Relaxed structures from a DFT study of Y on Si's site in Si2CN4 (Aea2)

They can include metastable forms and reference structures, such as a clean host or a free molecule. Learned potentials proposed many of the starting structures, and made any amorphous part.

A periodic cell (C12N48Si23Y, charge +3), relaxed in r2SCAN with forces of up to 0.19 eV/Å left:
84
Lattice="10.9346 0 0 5.4673 -6.963 -7.2743 5.4673 6.963 -7.2743" pbc="T T T"
C 16.456 -0.043 -14.291
N 19.345 1.282 -12.352
N 13.283 1.07 -12.202
C 19.314 0.077 -12.061
C 13.642 -0.073 -11.994
N 13.981 -1.209 -11.769
N 19.339 -1.095 -11.827
Si 14.168 4.084 -9.781
Si 7.866 -4.17 -9.716
Si 13.185 -4.187 -9.659
Si 10.516 -2.767 -9.731
Si 16.927 2.705 -9.704
Si 11.399 2.861 -9.73
Si 15.932 -2.897 -9.587
Si 8.655 4.143 -9.622
C 11.026 0.022 -9.474
N 11.149 1.218 -9.471
N 10.921 -1.179 -9.413
C 16.515 -0.129 -9.398
N 16.631 1.064 -9.444
N 16.411 -1.332 -9.296
N 11.653 -3.837 -8.97
N 8.978 -3.088 -9.01
N 12.893 3.306 -8.964
N 15.654 3.652 -8.986
N 7.46 3.129 -8.901
N 10.184 3.772 -8.918
N 17.284 -3.871 -8.781
N 14.417 -3.249 -8.816
N 6.383 -4.101 -7.436
Si 8.812 -2.757 -7.362
N 13.334 -0.995 -7.357
Si 11.463 -4.2 -7.3
Si 14.039 -2.49 -7.253
Si 13.104 2.947 -7.288
Si 15.86 3.942 -7.308
C 13.503 0.195 -7.21
Si 7.675 2.76 -7.233
Si 10.37 4.12 -7.242
N 5.442 5.641 -7.193
Y 15.11 -5.031 -7.147
C 5.471 6.801 -7.136
N 11.305 -5.838 -6.989
C 8.181 -0.058 -6.956
N 8.061 1.132 -6.992
N 13.663 1.373 -7.042
N 10.715 5.752 -6.98
N 8.306 -1.263 -6.854
N 7.447 -3.821 -6.753
N 12.961 -3.699 -6.556
N 10.207 -3.291 -6.546
N 6.141 3.072 -6.491
N 11.61 3.181 -6.48
N 8.881 3.733 -6.459
N 14.336 3.924 -6.534
N 15.466 -2.851 -6.435
Si 7.534 -4.238 -4.921
Si 13.13 -4.09 -4.864
Si 10.366 -2.927 -4.87
Si 4.823 -2.69 -4.793
Si 11.515 2.727 -4.817
Si 6.018 2.8 -4.793
Si 8.8 4.09 -4.776
Si 14.226 4.197 -4.831
N 10.745 -1.301 -4.597
C 11.001 -0.117 -4.616
N 11.268 1.064 -4.575
C 5.43 0.034 -4.375
N 5.639 1.219 -4.403
N 5.235 -1.149 -4.251
N 6.049 -3.794 -4.18
N 8.809 -3.31 -4.179
N 11.587 -3.932 -4.122
N 13.021 3.201 -4.075
N 4.831 3.864 -4.13
N 3.328 -3.135 -4.018
N 7.557 3.136 -4.049
N 10.29 3.634 -3.972
N 8.484 -1.163 -2.37
C 8.361 0 -2.166
C 2.784 -0.01 -2.113
N 2.788 1.203 -2.133
N 2.776 -1.207 -2.017
N 8.328 1.211 -1.863

A periodic cell (C12N48Si23Y, charge +2, atomic moments summing to 0.7 μB), relaxed in r2SCAN with forces of up to 0.16 eV/Å left:
84
Lattice="10.9346 0 0 5.4673 -6.963 -7.2743 5.4673 6.963 -7.2743" pbc="T T T"
C 10.856 -0.197 -14.283
C 16.456 -0.029 -14.303
N 19.346 1.279 -12.354
C 19.314 0.074 -12.074
N 13.264 1.09 -12.113
C 13.63 -0.053 -11.947
N 19.334 -1.102 -11.845
N 13.978 -1.195 -11.748
Si 14.167 4.09 -9.786
Si 7.832 -4.208 -9.726
Si 13.194 -4.164 -9.656
Si 10.481 -2.779 -9.719
Si 16.925 2.709 -9.708
Si 11.399 2.858 -9.735
Si 15.979 -2.91 -9.567
Si 8.651 4.137 -9.62
C 10.997 0.021 -9.474
N 11.138 1.217 -9.46
N 10.87 -1.177 -9.428
C 16.503 -0.119 -9.402
N 16.602 1.079 -9.447
N 16.416 -1.319 -9.302
N 11.656 -3.82 -8.969
N 8.951 -3.124 -9.006
N 12.894 3.304 -8.966
N 15.656 3.661 -8.987
N 7.457 3.124 -8.898
N 10.183 3.769 -8.918
N 17.261 -3.948 -8.845
N 14.43 -3.236 -8.818
N 6.416 -4.293 -7.459
N 13.317 -0.999 -7.37
Si 11.462 -4.179 -7.298
Si 8.763 -2.795 -7.348
Si 14.047 -2.488 -7.251
Si 13.095 2.946 -7.29
Si 15.862 3.927 -7.306
Y 15.186 -5.012 -7.175
C 13.485 0.19 -7.22
Si 7.682 2.764 -7.228
Si 10.364 4.132 -7.246
N 5.442 5.614 -7.148
N 11.3 -5.824 -6.999
C 8.245 -0.033 -6.982
N 8.116 1.16 -6.982
N 13.646 1.369 -7.047
N 10.721 5.763 -6.997
N 8.385 -1.23 -6.912
N 7.465 -3.813 -6.714
N 12.962 -3.691 -6.557
N 10.21 -3.272 -6.55
N 6.142 3.057 -6.487
N 11.602 3.191 -6.485
N 8.874 3.764 -6.456
N 14.336 3.908 -6.538
N 15.465 -2.83 -6.43
Si 7.528 -4.207 -4.958
Si 13.136 -4.092 -4.872
Si 10.366 -2.919 -4.876
Si 4.822 -2.687 -4.795
Si 11.508 2.743 -4.818
Si 6.024 2.802 -4.785
Si 8.806 4.117 -4.767
Si 14.223 4.188 -4.835
N 10.758 -1.294 -4.585
C 10.998 -0.108 -4.621
N 11.25 1.077 -4.596
C 5.432 0.035 -4.358
N 5.658 1.218 -4.391
N 6.048 -3.78 -4.172
N 8.812 -3.293 -4.181
N 5.218 -1.143 -4.228
N 11.592 -3.925 -4.126
N 13.023 3.191 -4.092
N 4.826 3.856 -4.127
N 3.328 -3.142 -4.013
N 7.563 3.15 -4.049
N 10.297 3.656 -3.973
N 8.473 -1.158 -2.355
C 8.356 0.01 -2.165
N 2.871 1.174 -2.218
C 2.812 -0.031 -2.139
N 2.756 -1.226 -1.995
N 8.325 1.222 -1.875

A periodic cell (C24N96Si47Y, charge +2, atomic moments summing to 0.7 μB), relaxed in r2SCAN:
168
Lattice="0 -13.9259 0 0 0 -14.5487 10.9346 -6.963 -7.2743" pbc="T T T"
N 10.788 -8.304 -21.46
C 10.858 -7.146 -21.509
N 10.142 -17.32 -21.062
Si 10.398 -16.885 -19.456
Si 7.662 -18.118 -19.41
Si 8.752 -9.846 -19.373
N 10.818 -15.245 -19.254
C 8.209 -7.024 -19.192
N 8.021 -5.834 -19.21
N 8.414 -8.212 -19.147
N 10.277 -10.226 -18.658
N 8.9 -17.193 -18.641
N 7.525 -10.792 -18.637
Si 8.732 -16.775 -16.988
Si 7.695 -11.139 -16.961
Si 4.972 -9.778 -16.987
Si 10.429 -9.805 -16.988
Si 5.986 -4.138 -16.979
N 8.343 -15.151 -16.753
N 10.784 -8.168 -16.78
C 8.191 -13.956 -16.741
N 8.032 -12.762 -16.67
C 5.404 -6.951 -16.692
N 5.561 -5.757 -16.696
N 5.223 -8.147 -16.611
N 7.509 -17.741 -16.24
N 10.255 -17.096 -16.235
N 6.183 -10.736 -16.218
N 3.46 -10.213 -16.221
N 8.916 -10.16 -16.233
N 4.801 -3.109 -16.228
Si 7.67 -18.078 -14.567
Si 10.396 -16.708 -14.567
Si 8.753 -9.769 -14.566
Si 3.431 -9.662 -14.616
Si 2.248 -4.131 -14.586
Si 4.953 -16.718 -14.54
Si 6.049 -11.104 -14.543
N 2.664 -5.78 -14.45
C 2.722 -6.971 -14.372
N 10.737 -15.076 -14.31
C 5.444 -13.896 -14.278
C 10.909 -13.883 -14.307
N 8.317 -8.162 -14.31
C 8.18 -6.965 -14.323
N 8.032 -5.77 -14.268
N 5.277 -15.087 -14.243
N 5.579 -12.695 -14.245
N 1.416 -11.454 -14.209
N 2.775 -8.184 -14.245
N 6.162 -17.699 -13.802
N 8.875 -17.086 -13.842
N 7.561 -10.765 -13.797
N 4.851 -10.078 -13.787
N 10.274 -10.071 -13.805
N 0.723 -3.912 -13.794
N 3.438 -3.19 -13.791
N 2.286 -10.815 -13.684
Si 8.688 -16.678 -12.19
Si 7.719 -11.091 -12.116
Si 4.992 -9.75 -12.089
Si 10.419 -9.674 -12.142
Si 0.56 -4.268 -12.095
Si 6.017 -4.128 -12.128
Si 3.273 -2.87 -12.113
N 8.13 -15.098 -11.968
C 10.853 -20.752 -11.859
N 2.838 -15.169 -11.855
C 8.147 -13.893 -11.911
Si 2.306 -11.165 -11.864
N 10.748 -8.028 -11.878
C 0.038 -7.089 -11.934
C 5.505 -6.942 -11.856
C 2.794 -13.973 -11.829
N 2.739 -12.763 -11.78
N 8.15 -12.691 -11.789
N 5.356 -8.137 -11.82
N 0.203 -5.892 -11.845
N 5.658 -5.75 -11.822
N 10.231 -16.886 -11.46
N 7.545 -17.716 -11.384
N 0.724 -10.822 -11.364
N 6.189 -10.751 -11.373
N 8.911 -10.071 -11.375
N 2.073 -3.856 -11.37
N 4.799 -3.164 -11.378
N 3.479 -10.09 -11.31
Si 10.353 -16.484 -9.792
Si 7.684 -18.042 -9.713
Si 4.955 -16.741 -9.702
Si 0.533 -11.121 -9.663
Si 6.018 -11.116 -9.698
Si 8.733 -9.78 -9.699
Si 2.227 -4.146 -9.675
Si 3.301 -9.743 -9.624
N 10.35 -14.835 -9.503
C 5.518 -13.935 -9.456
C 10.815 -13.724 -9.482
C 0.013 -0.012 -9.469
N 5.378 -15.131 -9.431
N 0.177 -12.745 -9.384
N 5.664 -12.738 -9.424
N 8.33 -8.121 -9.441
C 2.774 -6.944 -9.376
C 8.275 -6.931 -9.431
N 2.619 -5.752 -9.358
N 2.935 -8.137 -9.33
N 8.327 -5.702 -9.31
N 6.163 -17.753 -8.975
N 3.436 -3.145 -8.96
N 8.929 -17.116 -8.934
N 2.067 -10.747 -8.945
N 7.529 -10.733 -8.943
N 4.82 -10.143 -8.93
N 10.254 -10.094 -8.936
N 0.713 -3.78 -8.941
Y 10.434 -18.923 -8.105
Si 2.208 -11.082 -7.252
Si 7.648 -11.134 -7.273
Si 4.965 -9.778 -7.258
Si 5.971 -4.155 -7.287
Si 0.545 -4.117 -7.26
Si 3.273 -2.78 -7.282
Si 8.712 -16.734 -7.221
Si 10.396 -10 -7.242
N 2.903 -15.086 -7.013
N 8.323 -15.132 -6.975
C 2.739 -13.892 -7.017
C 8.182 -13.94 -7.036
N 2.574 -12.699 -6.956
N 8.039 -12.747 -7.041
N 5.393 -8.173 -6.982
C 5.476 -6.971 -7.033
N 5.579 -5.772 -7.029
N 0.139 -5.726 -6.967
N 7.482 -17.745 -6.543
N 6.157 -10.774 -6.513
N 0.685 -10.701 -6.531
N 8.892 -10.213 -6.507
N 3.434 -10.093 -6.537
N 2.066 -3.756 -6.528
N 4.787 -3.155 -6.541
Si 4.966 -16.73 -4.866
Si 3.288 -9.73 -4.864
Si 2.224 -4.087 -4.851
Si 6.002 -11.117 -4.835
Si 0.507 -10.994 -4.846
N 5.384 -15.121 -4.582
C 5.482 -13.921 -4.595
N 2.897 -8.109 -4.565
C 2.731 -6.912 -4.59
N 5.575 -12.719 -4.539
N 0.001 -12.584 -4.469
N 2.558 -5.718 -4.545
N 2.088 -10.751 -4.159
N 6.149 -17.74 -4.112
N 4.809 -10.095 -4.111
N 0.716 -3.657 -4.107
N 3.441 -3.108 -4.105
Si 2.127 -11.009 -2.461
Si 0.588 -4.021 -2.448
Si 3.311 -2.699 -2.442
N 2.968 -14.949 -2.217
C 2.544 -13.828 -2.148
N 0.323 -5.647 -2.113
N 2.057 -12.704 -2.016
N 0.669 -10.437 -1.887
N 2.068 -3.615 -1.667

A periodic cell (C24N96Si47Y, charge +2, atomic moments summing to 0.7 μB), relaxed in r2SCAN:
168
Lattice="0 -13.9259 0 0 0 -14.5487 10.9346 -6.963 -7.2743" pbc="T T T"
N 10.897 -8.239 -21.674
C 10.86 -7.09 -21.504
N 9.978 -16.676 -20.965
N 8.434 -5.626 -19.595
Si 7.681 -17.964 -19.379
Si 8.741 -9.698 -19.393
Si 10.281 -16.536 -19.33
C 8.387 -6.836 -19.344
N 8.395 -8.017 -19.152
C 10.877 -13.812 -18.936
N 10.661 -14.988 -18.777
N 7.52 -10.674 -18.691
N 10.261 -10.023 -18.661
N 6.153 -17.799 -18.627
N 8.806 -17.008 -18.534
Si 7.711 -11.11 -17.021
Si 5.001 -9.839 -17.04
Si 10.421 -9.733 -16.954
Si 8.669 -16.706 -16.856
N 8.159 -12.723 -16.855
Si 6.016 -4.21 -16.929
C 10.893 -20.846 -16.766
N 5.434 -8.238 -16.772
C 5.556 -7.04 -16.762
C 8.202 -13.918 -16.704
N 5.701 -5.847 -16.698
N 10.798 -8.119 -16.642
N 8.245 -15.109 -16.503
N 6.18 -10.837 -16.276
N 3.476 -10.145 -16.303
N 10.212 -17.072 -16.179
N 8.892 -10.119 -16.246
N 4.775 -3.273 -16.192
N 7.5 -17.748 -16.142
N 0.942 -11.183 -14.722
Si 3.327 -9.751 -14.66
Si 6.01 -11.189 -14.6
Si 8.724 -9.813 -14.557
Si 7.685 -18.12 -14.468
Si 4.964 -16.816 -14.518
Si 10.391 -16.75 -14.496
Si 2.22 -4.17 -14.525
N 5.382 -15.203 -14.279
C 5.513 -14.006 -14.326
N 5.647 -12.808 -14.312
N 2.968 -8.158 -14.314
C 2.778 -6.968 -14.306
C 8.216 -7.005 -14.26
N 10.77 -15.139 -14.179
N 8.331 -8.205 -14.238
N 2.597 -5.782 -14.232
N 8.103 -5.806 -14.215
N 1.99 -10.699 -13.995
N 4.77 -10.221 -13.864
N 7.512 -10.814 -13.835
N 10.244 -10.178 -13.819
N 0.687 -3.827 -13.781
N 3.424 -3.184 -13.786
N 6.154 -17.803 -13.731
N 8.893 -17.129 -13.708
Si 7.646 -11.171 -12.159
Si 2.05 -11.102 -12.243
Si 4.891 -9.854 -12.187
Si 10.404 -9.83 -12.15
N 2.252 -12.775 -12.15
Si 6.017 -4.225 -12.053
Si 0.543 -4.079 -12.077
Si 3.307 -2.791 -12.114
Si 8.777 -16.787 -12.023
C 2.643 -13.916 -12.031
N 3.002 -15.058 -11.89
N 8.025 -12.794 -11.874
N 5.222 -8.215 -11.918
C 5.453 -7.034 -11.852
C 8.22 -13.983 -11.818
N 10.776 -8.212 -11.844
N 8.416 -15.17 -11.69
N 5.69 -5.854 -11.716
N 0.157 -5.67 -11.743
N 0.575 -10.666 -11.456
N 3.344 -10.236 -11.479
N 6.121 -10.801 -11.416
N 8.87 -10.182 -11.413
N 2.059 -3.708 -11.361
N 4.803 -3.214 -11.351
N 7.555 -17.789 -11.294
N 10.292 -17.178 -11.242
Si 3.195 -9.806 -9.794
Si 8.738 -9.789 -9.766
Si 4.948 -16.746 -9.683
Si 0.451 -11.055 -9.75
Si 5.968 -11.107 -9.729
Si 2.221 -4.136 -9.696
Si 7.705 -18.066 -9.618
Si 10.493 -16.778 -9.568
N 0.044 -12.684 -9.569
N 2.85 -8.165 -9.61
N 8.474 -8.084 -9.56
C 2.717 -6.967 -9.565
N 5.315 -15.118 -9.458
N 2.59 -5.77 -9.466
C 5.517 -13.93 -9.445
N 5.736 -12.743 -9.368
C 8.356 -6.915 -9.376
N 10.904 -15.182 -9.275
N 8.316 -5.707 -9.082
N 1.976 -10.737 -9
N 7.464 -10.61 -8.983
N 4.708 -10.166 -9.02
N 10.229 -10.196 -8.974
N 0.697 -3.772 -8.962
N 6.173 -17.724 -8.92
N 3.443 -3.183 -8.926
N 8.944 -17.117 -8.808
N 7.811 -14.886 -7.363
Si 2.158 -11.119 -7.32
Si 7.647 -10.942 -7.313
Si 10.404 -9.931 -7.305
Si 4.867 -9.767 -7.346
Si 0.538 -4.168 -7.294
Si 3.258 -2.818 -7.254
Y 9.724 -18.868 -7.15
Si 8.557 -16.37 -7.24
C 7.996 -13.699 -7.208
Si 5.983 -4.137 -7.242
C 2.725 -13.935 -7.069
N 2.543 -12.745 -7.113
N 5.214 -8.121 -7.143
C 5.479 -6.95 -7.069
N 0.182 -5.796 -7.059
N 2.911 -15.123 -6.967
N 8.175 -12.525 -7.025
C 0.007 -6.987 -7.015
N 5.778 -5.784 -6.94
N 6.132 -10.674 -6.575
N 3.384 -10.157 -6.565
N 7.5 -17.584 -6.523
N 0.67 -10.781 -6.499
N 8.877 -9.979 -6.547
N 2.043 -3.8 -6.524
N 4.767 -3.198 -6.491
Si 6.022 -11.123 -4.914
Si 3.262 -9.822 -4.878
Si 2.208 -4.188 -4.857
Si 4.933 -16.777 -4.81
Si 0.541 -11.163 -4.823
N 5.766 -12.786 -4.723
C 5.548 -13.971 -4.645
N 0.168 -12.787 -4.555
N 2.909 -8.202 -4.57
C 2.744 -7.008 -4.62
N 2.583 -5.813 -4.604
C 0.009 -0.056 -4.603
N 5.349 -15.159 -4.519
N 4.784 -10.213 -4.152
N 2.067 -10.811 -4.104
N 0.683 -3.837 -4.11
N 3.419 -3.222 -4.075
Si 2.32 -11.195 -2.459
Si 0.539 -4.204 -2.446
Si 3.27 -2.889 -2.396
C 2.828 -13.995 -2.175
N 2.748 -12.791 -2.179
N 0.146 -5.821 -2.161
N 2.897 -15.193 -2.098
C 0.06 -7.019 -2.116
N 2.029 -3.837 -1.655
N 0.832 -10.861 -1.57

A periodic cell (C24N96Si47Y, charge -1), relaxed in r2SCAN with forces of up to 0.11 eV/Å left:
168
Lattice="0 -13.9259 0 0 0 -14.5487 10.9346 -6.963 -7.2743" pbc="T T T"
N 10.116 -16.864 -20.986
C 10.859 -7.399 -20.928
N 10.768 -20.346 -20.228
Si 7.633 -18.097 -19.379
Si 8.742 -9.8 -19.413
Si 10.329 -16.682 -19.341
C 8.118 -7.003 -19.156
N 8.316 -8.193 -19.133
N 7.884 -5.823 -19.123
C 10.887 -13.913 -18.952
N 10.592 -15.077 -18.847
N 7.539 -10.797 -18.668
N 10.265 -10.135 -18.671
N 8.844 -17.169 -18.585
Si 7.69 -11.148 -16.99
Si 4.932 -9.842 -16.974
Si 10.404 -9.764 -16.993
Si 5.973 -4.202 -16.96
Si 8.683 -16.792 -16.93
C 10.927 -20.864 -16.768
C 8.166 -13.978 -16.712
N 8.076 -12.775 -16.729
N 5.302 -8.218 -16.683
N 10.759 -8.134 -16.741
C 5.439 -7.022 -16.734
N 5.574 -5.824 -16.726
N 8.247 -15.18 -16.633
N 7.484 -17.789 -16.194
N 10.223 -17.107 -16.217
N 6.171 -10.805 -16.243
N 3.417 -10.23 -16.247
N 8.899 -10.165 -16.238
N 4.759 -3.24 -16.208
Si 6.016 -11.142 -14.56
Si 8.742 -9.809 -14.561
Si 7.641 -18.113 -14.518
Si 4.912 -16.782 -14.542
Si 10.383 -16.754 -14.546
Si 3.245 -9.922 -14.548
Si 2.221 -4.268 -14.53
N 0.057 -1.361 -14.464
Y 0.217 -11.709 -14.426
N 5.264 -15.15 -14.29
N 10.717 -15.117 -14.271
C 5.457 -13.96 -14.313
C 10.917 -13.93 -14.328
N 5.652 -12.77 -14.277
N 2.815 -8.285 -14.296
N 8.358 -8.187 -14.303
C 2.743 -7.083 -14.313
C 8.181 -6.995 -14.283
N 2.683 -5.873 -14.269
N 8 -5.806 -14.197
N 6.134 -17.731 -13.769
N 8.867 -17.132 -13.802
N 2.172 -10.951 -13.76
N 7.537 -10.791 -13.814
N 10.258 -10.154 -13.809
N 4.825 -10.14 -13.832
N 0.683 -3.971 -13.795
N 3.399 -3.223 -13.794
Si 4.95 -9.774 -12.158
Si 8.727 -16.768 -12.124
Si 2.232 -11.105 -12.09
Si 7.679 -11.126 -12.132
Si 10.425 -9.815 -12.128
Si 0.551 -4.178 -12.097
Si 5.983 -4.141 -12.09
Si 3.261 -2.784 -12.134
N 2.899 -15.076 -11.923
N 8.337 -15.143 -11.859
C 8.19 -13.947 -11.879
N 5.356 -8.148 -11.92
C 5.472 -6.951 -11.88
C 2.75 -13.884 -11.781
N 8.039 -12.751 -11.838
N 10.833 -8.201 -11.842
N 5.592 -5.754 -11.774
N 0.244 -5.781 -11.693
N 2.613 -12.701 -11.581
N 7.513 -17.731 -11.351
N 10.245 -17.124 -11.411
N 0.683 -10.687 -11.388
N 6.166 -10.741 -11.393
N 8.902 -10.158 -11.392
N 3.443 -10.087 -11.377
N 2.054 -3.745 -11.366
N 4.776 -3.143 -11.368
Si 7.664 -18.101 -9.675
Si 10.447 -16.878 -9.709
Si 4.938 -16.712 -9.694
Si 0.526 -11.079 -9.717
Si 6.005 -11.083 -9.716
Si 8.772 -9.826 -9.71
Si 3.279 -9.739 -9.71
Si 2.216 -4.106 -9.696
C 5.466 -13.894 -9.46
C 8.223 -7.003 -9.456
C 2.766 -6.917 -9.452
N 10.835 -15.256 -9.385
N 5.283 -15.084 -9.443
N 0.158 -12.708 -9.44
N 5.65 -12.704 -9.414
N 8.478 -8.179 -9.45
N 2.935 -8.11 -9.423
N 7.98 -5.82 -9.395
N 2.605 -5.723 -9.415
N 2.043 -10.696 -8.97
N 7.513 -10.728 -8.961
N 10.249 -10.293 -8.964
N 4.794 -10.111 -8.966
N 0.697 -3.753 -8.959
N 6.155 -17.68 -8.936
N 8.933 -17.218 -8.905
N 3.426 -3.138 -8.939
Si 8.666 -16.685 -7.265
N 8.017 -15.116 -7.284
Si 2.205 -11.078 -7.302
Si 7.684 -11.1 -7.29
Si 10.454 -9.909 -7.3
Si 4.96 -9.766 -7.291
Si 0.54 -4.145 -7.293
Si 5.971 -4.123 -7.261
Si 3.257 -2.79 -7.262
C 8.056 -13.917 -7.167
C 2.726 -13.903 -7.055
N 2.591 -12.707 -7.074
C 5.452 -6.945 -7.051
N 0.18 -5.777 -7.053
N 2.861 -15.1 -6.978
N 8.075 -12.719 -7.013
N 5.349 -8.146 -7.011
N 5.551 -5.744 -7.035
N 3.442 -10.121 -6.561
N 7.484 -17.722 -6.506
N 0.691 -10.739 -6.546
N 6.173 -10.738 -6.54
N 8.914 -10.156 -6.539
N 2.049 -3.785 -6.533
N 4.768 -3.143 -6.506
Si 0.545 -11.128 -4.872
Si 6.021 -11.126 -4.87
Si 3.294 -9.814 -4.876
Si 2.204 -4.184 -4.865
Si 4.911 -16.752 -4.818
N 0.151 -12.767 -4.676
C 5.447 -13.941 -4.607
N 5.644 -12.754 -4.649
N 2.905 -8.197 -4.574
C 2.748 -7.004 -4.636
N 2.594 -5.809 -4.641
C 0.024 -0.038 -4.648
N 5.242 -15.125 -4.508
N 2.103 -10.827 -4.188
N 6.125 -17.72 -4.076
N 4.805 -10.167 -4.116
N 0.686 -3.859 -4.114
N 3.399 -3.219 -4.087
Si 2.221 -11.201 -2.501
Si 0.54 -4.27 -2.445
Si 3.236 -2.904 -2.402
N 2.688 -12.822 -2.256
C 2.76 -14.024 -2.214
C 0.042 -7.101 -2.2
N 0.183 -5.902 -2.234
N 2.834 -15.223 -2.103
N 0.677 -10.991 -1.9
N 2.046 -3.915 -1.666

A periodic cell (C24N96Si47Y, charge +1, atomic moments summing to 1.4 μB), relaxed in r2SCAN with forces of up to 0.14 eV/Å left:
168
Lattice="0 -13.9259 0 0 0 -14.5487 10.9346 -6.963 -7.2743" pbc="T T T"
N 10.773 -8.336 -21.453
C 10.673 -7.179 -21.439
N 10.107 -17.115 -21.037
Si 7.649 -18.117 -19.404
Si 10.364 -16.822 -19.413
Si 8.731 -9.845 -19.367
C 8.197 -7.027 -19.186
N 8.044 -5.833 -19.24
N 10.745 -15.197 -19.083
N 8.369 -8.219 -19.104
N 10.26 -10.205 -18.655
N 8.862 -17.186 -18.618
N 7.507 -10.805 -18.639
Si 8.696 -16.786 -16.968
Si 7.668 -11.15 -16.959
Si 4.922 -9.822 -16.962
Si 10.408 -9.797 -16.982
Si 5.983 -4.191 -16.968
N 10.756 -8.158 -16.782
N 8.276 -15.167 -16.721
C 8.158 -13.969 -16.725
N 8.031 -12.77 -16.668
C 5.407 -7.006 -16.697
C 10.916 -6.965 -16.726
N 5.599 -5.817 -16.718
N 5.203 -8.193 -16.609
N 7.497 -17.775 -16.218
N 10.223 -17.093 -16.229
N 6.155 -10.773 -16.215
N 3.412 -10.25 -16.216
N 8.894 -10.168 -16.233
N 4.791 -3.199 -16.206
Si 10.365 -16.699 -14.565
Si 3.306 -9.813 -14.568
Si 8.729 -9.785 -14.562
Si 2.236 -4.219 -14.568
Si 7.655 -18.093 -14.541
Si 4.933 -16.764 -14.529
Si 6.013 -11.126 -14.535
N 2.636 -5.863 -14.415
N 10.678 -15.057 -14.327
C 5.429 -13.935 -14.279
C 10.891 -13.872 -14.305
N 1.631 -11.961 -14.264
N 8.302 -8.172 -14.324
C 2.686 -7.064 -14.346
C 8.169 -6.975 -14.305
N 5.255 -15.128 -14.249
N 5.591 -12.738 -14.245
N 2.728 -8.272 -14.226
N 8.027 -5.781 -14.221
N 6.149 -17.725 -13.776
N 8.853 -17.088 -13.823
N 7.535 -10.773 -13.796
N 4.821 -10.101 -13.805
N 10.251 -10.081 -13.8
N 0.703 -3.955 -13.782
N 3.42 -3.246 -13.782
N 2.255 -10.97 -13.702
Si 8.676 -16.691 -12.163
Si 7.687 -11.093 -12.115
Si 4.941 -9.769 -12.118
Si 10.4 -9.683 -12.135
Si 0.551 -4.251 -12.075
Si 6.004 -4.151 -12.102
Si 3.263 -2.862 -12.115
Si 2.235 -11.175 -11.951
C 10.855 -20.767 -11.895
N 2.854 -15.163 -11.886
N 8.144 -15.104 -11.927
C 8.125 -13.9 -11.887
N 10.736 -8.045 -11.874
C 2.736 -13.972 -11.78
N 8.095 -12.697 -11.781
N 5.303 -8.151 -11.829
C 0.004 -7.049 -11.813
C 5.471 -6.959 -11.844
N 5.645 -5.769 -11.786
N 0.199 -5.857 -11.749
N 2.612 -12.779 -11.617
N 7.532 -17.729 -11.359
N 10.211 -16.919 -11.439
N 0.669 -10.814 -11.365
N 6.159 -10.743 -11.379
N 8.889 -10.082 -11.372
N 2.06 -3.833 -11.355
N 4.785 -3.177 -11.368
N 3.428 -10.118 -11.346
Si 10.373 -16.583 -9.756
Si 7.681 -18.045 -9.682
Si 4.941 -16.737 -9.697
Si 0.505 -11.116 -9.67
Si 5.993 -11.101 -9.705
Si 3.262 -9.757 -9.667
Si 8.73 -9.774 -9.697
Si 2.216 -4.139 -9.666
C 5.507 -13.926 -9.457
C 10.852 -13.801 -9.463
N 5.348 -15.121 -9.434
N 10.478 -14.943 -9.431
N 5.676 -12.732 -9.42
N 2.906 -8.137 -9.387
N 8.383 -8.108 -9.444
C 2.755 -6.942 -9.401
C 8.303 -6.919 -9.403
N 0.139 -12.736 -9.344
N 2.614 -5.747 -9.349
N 8.321 -5.695 -9.253
N 6.15 -17.743 -8.96
N 8.906 -17.102 -8.901
N 2.032 -10.731 -8.947
N 7.498 -10.693 -8.943
N 4.78 -10.143 -8.947
N 10.241 -10.134 -8.929
N 0.696 -3.771 -8.936
N 3.425 -3.14 -8.945
Y 10.391 -18.856 -7.828
Si 2.182 -11.059 -7.26
Si 7.627 -11.1 -7.277
Si 4.939 -9.775 -7.275
Si 5.955 -4.153 -7.276
Si 0.534 -4.107 -7.255
Si 3.265 -2.764 -7.27
Si 8.65 -16.662 -7.209
Si 10.391 -10.027 -7.236
C 8.078 -13.904 -7.07
N 8.069 -12.704 -7.065
N 2.912 -15.062 -7.015
N 8.075 -15.106 -7.021
C 2.729 -13.87 -7.016
N 2.549 -12.679 -6.955
N 5.395 -8.172 -7.01
C 5.459 -6.969 -7.047
N 5.541 -5.768 -7.03
N 0.16 -5.723 -6.949
N 7.475 -17.755 -6.538
N 6.132 -10.766 -6.514
N 0.664 -10.673 -6.538
N 8.874 -10.192 -6.503
N 3.415 -10.078 -6.545
N 2.048 -3.729 -6.52
N 4.774 -3.153 -6.524
Si 0.492 -10.991 -4.856
Si 3.276 -9.726 -4.868
Si 4.953 -16.749 -4.842
Si 5.978 -11.125 -4.835
Si 2.205 -4.085 -4.847
N 5.392 -15.143 -4.56
C 5.477 -13.941 -4.595
N 5.565 -12.738 -4.567
N 0.017 -12.602 -4.564
N 2.941 -8.093 -4.583
C 2.737 -6.904 -4.604
N 2.531 -5.716 -4.56
N 2.054 -10.704 -4.174
N 6.135 -17.77 -4.101
N 4.782 -10.121 -4.101
N 0.697 -3.669 -4.1
N 3.431 -3.136 -4.088
Si 2.123 -11.074 -2.492
Si 0.57 -4.069 -2.444
Si 3.3 -2.774 -2.411
N 2.282 -12.765 -2.301
C 2.664 -13.908 -2.246
N 3.004 -15.061 -2.131
N 0.268 -5.689 -2.147
N 0.633 -10.628 -1.885
N 2.057 -3.714 -1.657
